DFT results

GaAl3N4 in P-43m was studied in r2SCAN meta-GGA, where its volume equals 11 Å³ per atom.

tetragonal Ba<sub>3</sub>Ti<sub>2</sub>SnO<sub>9</sub> in P4/mmm (at 8 gigapascals) was studied in DFT (PBEsol), where its mean electron mass equals 0.62 electron masses.

tetragonal Fe<sub>6</sub>PdNi in P4/mmm ((001)-plane biaxial strain: -3%) was studied in DFT (PBEsol) (remark: doubtful), where its density of states within about 0.2 eV of the Fermi level equals 0.943 states/eV per atom and its spin polarisation near the Fermi level equals -58.57 %.

A sheet of Hf2Se3S was studied in DFT (PBE), where its hole mass (harmonic mean over directions) equals 0.186 m_e.

Within SevenNet-l3i5 (machine-learned potential), monoclinic Ir<sub>2</sub>Ni<sub>6</sub>GeSi<sub>7</sub> in Pm ((001)-plane biaxial strain: +0.5%) is found to have an energy relative to the unstrained cell of 0.402 meV/atom and a mean in-plane stress, positive in tension of 0.970 GPa.

Within DFT (PBE), a sheet of Mg<sub>2</sub>SnBr<sub>6</sub> (biaxial in-plane strain ε = -0.8%) is found to have an energy relative to the unstrained cell of 0.681 meV/atom and a mean in-plane stress, positive in tension of -0.293 N/m.

Within rev-vdW-DF2, CrWP2Br2 in #187 (with the lattice vectors of WMoP2Br2) is found to have a net moment of 0.3 μB per atom.

Within MACE-MPA-0 (machine-learned potential), B-Ta<sub>2</sub>O<sub>5</sub> is found to have a volume of 12 Å³ per atom. When Ta2O5 (Pmmm) is measured, the volume is 12.73 Å³/atom (diffraction).

Within DFT (PBEsol), trigonal Na<sub>5</sub>LiF<sub>6</sub> in P-3m1 (remark: doubtful: it includes the strain energy of another functional's geometry) is found to have an energy of formation of -2.7 eV per atom.

Within vdW-DF-C09, Al2Pt in P4/mmm is found to have a volume of 18 Å³ per atom. When Al2Pt (Fm-3m) is measured, the volume is 17.20 Å³/atom (diffraction).

Within DFT (PBEsol), La2FeO4 in Fmmm (remark: not the ground state) is found to have a volume of 13 Å³ per atom.

monoclinic Hf<sub>3</sub>Zr<sub>3</sub>N<sub>4</sub>O<sub>6</sub> in Cm (+2% strain applied along the [010] axis) was studied in DFT (PBE) (remark: doubtful), where its hole mass (harmonic mean over directions) equals 1.663 m_e.

Within CHGNet 0.3.0 (machine-learned potential), orthorhombic ZnSiN2 in Pna21 (-3% uniaxial strain along [010], other dimensions held) is found to have an energy relative to the unstrained cell of 8.800 meV/atom and a uniaxial stress, positive in tension of -9.070 GPa.

Within PET-OMAD-S (machine-learned potential), Hf3TiO8 in Immm (+2.25% biaxial strain in the (001) plane) is found to have an energy relative to the unstrained cell of 20.47 meV/atom and a mean in-plane stress, positive in tension of 11.73 GPa.

beta-GaSe in P63/mmc (+2.4% biaxial strain in the (0001) plane) was studied in GW (G₀W₀@PBE) (remark: doubtful: the result may have an error that comes from the set-up or the analysis), where its calculated smallest direct gap equals 1.043 eV. Experiment gives unstrained GaSe (P63/mmc) a smallest direct gap of 1.97 eV (powder, diffuse reflectance).

Within DFT (PBE), zinc-blende MgS is found to have a volume of 23 Å³ per atom. When MgS (Fm-3m) is measured, the volume is 17.61 Å³/atom (diffraction).

Within DFT (PBEsol), orthorhombic Ga<sub>2</sub>SiO<sub>5</sub> in Pnma is found to have a mean electron mass of 0.33 electron masses.

Within LDA (VWN), CoPd2Ni in Cm is found to have a density of states within about 0.2 eV of the Fermi level of 1.168 states/eV per atom, a mean Fermi velocity of 2.674 10⁵ m/s, a spin polarisation near the Fermi level of -72.46 % and a largest spin moment on one atom of 1.913 μB.

cubic Zr<sub>3</sub>VO<sub>8</sub> in Pm-3m was studied in DFT-LDA, where its net moment equals 0.1 μB per atom.

W6GaAl in Pm-3 was studied in MACE-MPA-0 (machine-learned potential), where its lowest optical phonon at the zone centre (negative if imaginary) equals 101.2 cm⁻¹.

Within GFN1-xTB (tight binding), orthorhombic Al<sub>4</sub>Ga<sub>2</sub>PNAs<sub>4</sub> in C222 (remark: without LO-TO splitting) is found to have a top optical phonon of 418 cm⁻¹.

Within DFT-LDA, orthorhombic Sr<sub>3</sub>ZrTi<sub>2</sub>O<sub>9</sub> in Cmmm is found to have a hole mass (harmonic mean over directions) of 1.274 m_e.

Within DFT (PBEsol), Li2HCl in R-3m is found to have a calculated smallest direct gap of 3.889 eV.

tetragonal LiScFe<sub>2</sub>O<sub>4</sub> in P4/mmm was studied in r2SCAN meta-GGA, where its net moment equals 0.8 μB per atom.